First-principles data

r²SCAN+rVV10 gives the (20-3) surface of monoclinic CF4 (perfluoromethane) in C2/c, no. 15 a surface energy σ of 0.10 J m-2.
r²SCAN+rVV10 predicts that rhombohedral SnP2Se6 in R3, no. 146 has a volume per atom of 26.0 A^3/atom.
r²SCAN predicts that tetragonal CaNi4As2(201) in P4_2/mnm, no. 136 (spin polarisation off) has a surface energy σ of 1.32 J m-2.
r²SCAN predicts that rhombohedral NdCo12B6(0001) in R-3m, no. 166 has a surface energy σ of 2.70 J m-2.
r²SCAN+rVV10 predicts that tetragonal Cs4InI5 in I4, no. 79 has a first-step mass loss due to I release of 9.9 %.
r²SCAN predicts that trigonal LiMgAlH6 in P321, no. 150 has a magnetization M of 0.00 μB/atom.
r²SCAN predicts that tetragonal ScFe2Si2(105) in I4/mmm, no. 139 has a work function Φ of 3.95 eV.
r²SCAN predicts that monoclinic Fe5Co4Ge(201) in C2/m, no. 12 has a work function Φ of 4.28 eV.
r²SCAN gives the (121) surface of Ti4Sn in Imma a work function Φ of 3.93 eV.
In experiments on Ho5Re2O12 (C2/m), the volume is 13.07 Å³/atom (diffraction). r²SCAN gives monoclinic Ho5Re2O12 in C2/m, no. 12 a volume per atom of 12.8 A^3/atom.
r²SCAN gives ZrMo3B2C2 in Amm2 a volume per atom of 11.0 A^3/atom.
r²SCAN predicts that orthorhombic ErFe2Co3 in Cmmm, no. 65 has a D_calc of 8.95 g/cm^3, an energy relative to competing phases of 81 meV atom⁻¹ and a total density of states (TDOS) at EF of 0.56 per eV per atom.
r²SCAN gives hexagonal Sc3Ni2Al3 in P-62m, no. 189 a D_calc of 4.06 g/cm^3, an atomisation energy per atom of 4.54 eV per atom and a total density of states (TDOS) at EF of 0.59 per eV per atom.
r²SCAN gives orthorhombic HfTiZnN in Cmcm, no. 63 a G-modulus of 95 GPa and an E of 235 GPa.
r²SCAN gives tetragonal CaScSb in P4/nmm, no. 129 a D_calc of 4.19 g/cm^3, an energy relative to competing phases of 38 meV atom⁻¹, an atomisation energy per atom of 3.85 eV per atom and a total density of states (TDOS) at EF of 0.225 per eV per atom.
r²SCAN0 gives tetragonal Sr3Ga2O6 in I4/mmm, no. 139 a theoretical Eg^dir of 4.75 eV, a D_calc of 5.63 g/cm^3 and an energy relative to competing phases of 16 meV atom⁻¹.
an optimally tuned hybrid (PBE-based) predicts that LaSnF7 in P21/c has a tuned short-range Fock exchange fraction α of 42.2 % and a WF spread Ω for the orbital used to tune the hybrid of 0.91 Å².
r²SCAN predicts that orthorhombic Mg2GaSbN4 in Pmn2_1, no. 31 has a K0 of 143 GPa.
r²SCAN predicts that the (110) surface of FeCuZn in P4/nmm has a surface energy σ of 1.62 J m-2.
r²SCAN+U gives monoclinic Ti2VO4 in C2/m, no. 12 a magnetization M of 0.00 μB/atom.
r²SCAN predicts that the (100) surface of Ti2NbZn in I4/mmm has a surface energy σ of 1.98 J m-2.
r²SCAN gives the (011) surface of CaCo5P3 in Cmcm a surface energy σ of 1.85 J m-2.
r²SCANh gives tetragonal Hf3GeO8 in I-42m, no. 121 a volume per atom of 10.7 A^3/atom.
r²SCAN gives tetragonal Mn7GaN2 in P4/mmm, no. 123 a G-modulus of 79 GPa and an E of 194 GPa.
r²SCAN predicts that hexagonal LiSiB(11-20) in P6_3mc, no. 186 has a surface energy σ of 1.46 J m-2.
r²SCAN gives monoclinic Na4B2O5 in C2/c, no. 15 a G-modulus of 29 GPa and an E of 74 GPa.
HSE06 gives tetragonal HgZnSi2P4 in I-4, no. 82 an E of 130.6 GPa, a G-modulus of 52 GPa, a K of 89 GPa and an AU of 0.52.
r²SCAN+U gives orthorhombic NaGdTiO4 in Pbcm, no. 57 a D_calc of 5.47 g/cm^3 and an energy relative to competing phases of 15 meV atom⁻¹.
r²SCAN gives Sc5S7 in C2/m a magnetization M of 0.00 μB/atom.
When Zn2TiO4 (alloy, Fd-3m) is measured, the bulk modulus is 162 GPa (synchrotron XRD in a diamond-anvil cell). the RPA on the bulk modulus (on r²SCAN's orbitals) gives tetragonal dizinc titanate a B0 (RPA) of 180 GPa.
r²SCAN gives half-Heusler LiMgP in F-43m an enthalpy of formation of -0.53 eV per atom.
r²SCAN+rVV10 predicts that trigonal BaBi2O6(0001) in P-31m, no. 162 has a surface energy σ of 0.80 J m-2.